Calculated properties

Calculations on Sc3Hf3MnTeSe (P-6) with MACE-MPA-0 (machine-learned potential) yield an energy of formation of -0.63 eV per atom. With DFT (r2SCAN), we obtain for the Hf2Mn3Ge (10-10) surface (P63/mmc) (8.5 Å slab) a density of states within about 0.2 eV of the Fermi level of 0.810 states/eV per atom, a spin polarisation near the Fermi level of -35.75 % and a largest spin moment on one atom of 4.166 μB. With HISS, we obtain for a neutral C vacancy defect (site 1 of 3) in a sheet of copper(II) tetracyanidoborate (CuB2C8N8) (19-atom simulation cell) a computed widest gap near the Fermi level of 5.415 eV, a computed gap between filled and empty levels of 5.415 eV, a net spin moment of the cell of 3 μB and a largest spin moment on one atom of 1.175 μB. With DFT-LDA, we obtain for an ultrathin sheet of InSbTe3 (Pnma) (1L) an ionization potential of 5.07 eV. With DFT (r2SCAN), we obtain for TcPtO4 (P21/c) a mean distance from Pt to its 6 nearest neighbours of 2.032 Å. With DFT (r2SCAN), we obtain for neutral antisite Sb on the Sc sublattice in ScZn2SbO6 (R3) (40-atom cell, chemical potentials of the pure elements) (remark: doubtful) a defect formation energy of 7.89 eV. Calculations on Ca2FeReO6 (P21/c) with DFT (PBEsol) (remark: doubtful) yield a density of states within about 0.4 eV of the Fermi level of 0.363 states/eV per atom and a spin polarisation near the Fermi level of -81.54 %. Calculations on an ultrathin sheet of WMo2S4Te2 (Cm) (1L) with HISS+SOC yield a mean electron mass of 0.38 electron masses. With hybrid DFT (HSE06), we obtain for the Mn2Fe3Ni2 (100) surface (C2/m) (9.9 Å slab) (remark: not the ground state) a net moment of 2.54 μB per atom. Calculations on a Ni substitutional on Pd in CaYRhPd (F-43m) (1 out of 8) with hybrid DFT (HSE06) yield a density of states within about 0.4 eV of the Fermi level of 0.365 states/eV per atom. With DD-r²SCANH, we obtain for a Cd substitutional on Mg in orthorhombic magnesium germanium nitride (Pna21) (Cd doping level: 12.5%) a computed widest gap near the Fermi level of 4.612 eV and a computed gap between filled and empty levels of 4.612 eV. When MgGeN2 (Pna21) is measured, the band gap is 4.28 eV (film, optical transmittance). Calculations on a film, in (11-20) orientation, of CuCoS2 (≈12-Å-thick layer with the outermost Co substituted by Cd, indices in the ordered crystal's lattice basis) with hybrid DFT (HSE06) yield a computed band gap of 0.00 eV. With WC, we obtain for a neutral H interstitial in Ge9Si (I-4) (40-site supercell, μ_Si at the Si-rich limit) (remark: doubtful: it includes the strain energy of another functional's geometry) a defect formation energy of 1.32 eV. Calculations on SrCaGeS4 (Fdd2) with hybrid DFT (HSE06) yield a density of 2.957 g/cm³, a mean distance to the nearest neighbour of 2.410 Å, a lattice constant a of 7.671 Å, a lattice constant b of 15.59 Å, a lattice constant c of 12.34 Å and a mean distance from Ca to its 6 nearest neighbours of 2.874 Å. Calculations on BaIrGaO6 (P312) with DFT-LDA (remark: doubtful: it includes the strain energy of another functional's geometry) yield an energy of formation of -1.81 eV per atom. With HSE12s+SOC, we obtain for the GaBNP (11-20) surface (P3m1) (7.9 Å slab) an ionization potential of 5.70 eV.